Calculations on body-centered cubic Nb ((001) biaxial strain, ε = -1%) with MEAM (force field) yield a volume of 17.9 Å³ per atom. Experiment gives unstrained Nb (Im-3m) a volume of 18.07 Å³/atom (diffraction). With DFT (PBE), we obtain for fcc Ag a volume of 18.0 Å³ per atom. Experimentally, Ag (Fm-3m) has a volume of 17.05 Å³/atom (293 K, diffraction). With DFT (PBE), we obtain for Ni2FeCrP2 in P-62m ((0001) biaxial strain, ε = -1.5%) a volume of 11.1 Å³ per atom. Calculations on SnSi4C5 in P3m1 ((0001) biaxial strain, ε = +1.6%) with PBE0@PBE yield a calculated smallest direct gap of 3.926 eV. With DFT (PBE), we obtain for a nanosheet of Mo2SSe3 a mean electron mass of 0.51 electron masses. With PBE+U, we obtain for Mn3SeO6 in R-3 a density of states within about 0.4 eV of the Fermi level of 0.233 states/eV per atom, a spin polarisation near the Fermi level of 99.53 % and a largest spin moment on one atom of 4.212 μB. With PBE+U, we obtain for Mn2Mg3O7 in Cmc21 a largest spin moment on one atom of 3.140 μB. Calculations on Al6MoTi in P4/mmm ((001) biaxial strain, ε = -3.6%) with DFT (PBEsol) yield a density of states within about 0.2 eV of the Fermi level of 0.292 states/eV per atom, an energy relative to the unstrained cell of 42.70 meV/atom and a mean in-plane stress, positive in tension of -13.46 GPa.